- WBa2O5 (Pnma, no. 62), selenium substitutional on oxygen (Se(O)) (site 3 of 4), 1 in 20: HSE06 hybrid DFT calculated largest gap near EF 2.894 eV, calculated energy gap between occupied and unoccupied states 2.894 eV; vs experiment: undoped WBa2O5 (Pnma): band gap 3.9 eV (powder, UV-vis diffuse reflectance)
- CuUSb (P63/mmc, no. 194), tantalum substitutional on uranium (Ta(U)), 1 in 12: DFT-LDA near-Fermi-level density of states (DOS, window half-width ≈ 0.4 eV) 1.617 states/eV per atom, spin polarization near the Fermi level 18.95 %, net magnetic moment of the simulation cell (spin only) 17.94 μ_B, maximum site-projected spin moment 1.856 μ_B
- VTaSe5 (Pmn21, no. 31): r2SCAN+rVV10 (remark: doubtful: it includes the strain energy of another functional's geometry) energy of mixing ΔE_mix (reference states: V2Se5 and Ta2Se5, both in space group Pmmn) 6.181 meV atom⁻¹
- InZnNi4Hf2 (P-3m1, no. 164): r2SCAN meta-GGA atomic volume 15 Å³/atom
- Fe3Co2Pt (P-3m1), (10-10) surface, 3.5 Å film: EAM (force field) surface energy 2.4 J/m^2
- GaMg(11-20) slab (P-6m2, no. 187), 9.5 Å film: r2SCAN+SOC electron work function 3.3 eV
- Al2InZn2(100) slab (I4/mmm, no. 139), 7.9 Å film: BEEF-vdW (remark: doubtful) near-Fermi-level density of states (DOS, window half-width ≈ 0.2 eV) 0.367 states/eV per atom
- Ga3NAs2 (Pmm2, no. 25), neutral arsenic vacancy (V(As)) (site 1 of 3), 24-atom cell: DFT (PBEsol) (remark: doubtful) net magnetic moment of the simulation cell (spin only) 0.453 μ_B, maximum site-projected spin moment 0.031 μ_B
- Ga2RuMg (P21/c, no. 14): PET-OMat-S (machine-learned potential) ΔHf -0.3 eV per atom
- Cr2WTa (Fm-3m, no. 225): HSE06 hybrid DFT calculated Eg 0.0 eV
- FeCo2Ni2 (P-1): DFT (PBEsol) net spin moment 1.4 μB/atom
- TaTi5 (P6/mmm): PET-OMat-S (machine-learned potential) c44 28.25 GPa, highest Γ-point phonon frequency of the simulation cell 287.3 cm^-1, mixing energy relative to Ti and Ta in the P6/mmm structure -2.957 meV atom⁻¹, Poisson's ratio νH in the Hill approximation 0.339, longitudinal acoustic velocity (polycrystalline average) 5.172 km s⁻¹, polycrystalline transverse sound velocity 2.554 km s⁻¹
- ZnPd5Se (P4/mmm, no. 123), sulfur substitutional on selenium (S(Se)), 1 in 4: PET-MAD-S 1.6 (machine-learned potential) energy of substitution 0.0 eV
- TlAuS2 (P4/mbm, no. 127), nickel substitutional on gold (Ni(Au)), 1 in 8: r2SCAN meta-GGA lattice parameter along the a axis 7.524 Å, c-axis length 3.474 Å, mean dopant–neighbour distance over the 4 closest atoms 2.195 Å, change in cell volume per atom -2.459 %
- Ge2MnTe4 (R-3m, no. 166), bismuth substitutional on manganese (Bi(Mn)), 1 in 4: r2SCAN+rVV10 lattice parameter along the a axis 4.043 Å, c-axis length 41.50 Å, mean dopant–neighbour distance over the 6 closest atoms 3.020 Å, change in cell volume per atom 2.917 %
- Zr2Sn3S10 (P-3m1), Al substituting for Sn (site 2 of 2), 1 in 9: r2SCAN+D3(BJ) energy of substitution -0.3 eV
- Ti2CuO5 (C2/c, no. 15), neutral oxygen vacancy (V(O)) (4-fold site), 32-atom cell: HSE06 hybrid DFT (remark: doubtful: a hybrid seldom loses a moment, so this one has probably kept a false state from its start) calculated largest gap near EF 0.654 eV, calculated energy gap between occupied and unoccupied states 0.654 eV, net magnetic moment of the simulation cell (spin only) 0.000 μ_B, maximum site-projected spin moment 0.753 μ_B
- PtMoTiTa (I4/mmm, no. 139): OFR2 near-Fermi-level density of states (DOS, window half-width ≈ 0.4 eV) 0.715 states/eV per atom
- Mo2TaSi6 (C2/m, no. 12): HSE06 hybrid DFT near-Fermi-level density of states (DOS, window half-width ≈ 0.2 eV) 0.244 states/eV per atom
- Sn2Pb6Se7Te (Pm, no. 6), neutral antisite tin on the lead sublattice (Sn(Pb)) (site 3 of 6), 32-atom cell: HSE06 hybrid DFT calculated largest gap near EF 0.559 eV, calculated energy gap between occupied and unoccupied states 0.559 eV
- Mg2Si2P3As (C2, no. 5), bismuth substitutional on arsenic (Bi(As)), 1 in 8: HSE06 hybrid DFT energy of substitution 1.5 eV
- Pb4Sn4S2Te3Se3 (P2/m): r2SCAN meta-GGA average distance d_avg from Se to the 6 nearest atoms 3.110 Å, average distance d_avg from Te to the 6 nearest atoms 3.134 Å
- Zn2Ni3Ba (P6/mmm, no. 191), gallium substitutional on zinc (Ga(Zn)), 25% Ga: r2SCAN meta-GGA near-Fermi-level density of states (DOS, window half-width ≈ 0.4 eV) 0.484 states/eV per atom
- Bi2K2RbCs3 (P3m1, no. 156): r2SCAN meta-GGA calculated largest gap near EF 0.317 eV, calculated energy gap between occupied and unoccupied states 0.317 eV
- lithium monophosphide(010) slab (P21/c, no. 14), 9.8 Å film: PET-MAD-S 1.6 (machine-learned potential) surface energy 0.8 J/m^2
- AlAg8(001) slab (I4/mmm, no. 139), 4.1 Å film: optB88-vdW (remark: doubtful: the k-mesh, or the interpolation on it, may be too coarse) near-Fermi-level density of states (DOS, window half-width ≈ 0.2 eV) 0.239 states/eV per atom
- IrV2C (R3m, no. 160): SevenNet-0 (machine-learned potential) B0 299 GPa
- Rh2ZrHf3(110) slab (P4/mmm, no. 123), 9.2 Å film: r2SCAN+D3(BJ)+SOC near-Fermi-level density of states (DOS, window half-width ≈ 0.2 eV) 0.716 states/eV per atom
- Hf6CN5(010) slab (Cmmm, no. 65), 6.8 Å film: DFT (PBEsol) surface energy 1.6 J/m^2
- RhCsSe2 (P-3m1, no. 164), neutral cesium vacancy (V(Cs)), 36-atom cell: HSE06 hybrid DFT (remark: doubtful) net magnetic moment of the simulation cell (spin only) 1 μ_B
- Ca2AsH(100) slab (P4/nmm, no. 129), 4.4 Å film: DFT-LDA calculated Eg (direct) 1.897 eV
- Ti6ZnTe2 (P-62m), (10-10) surface, 6.1 Å film: DFT (PBEsol) electron work function 3.7 eV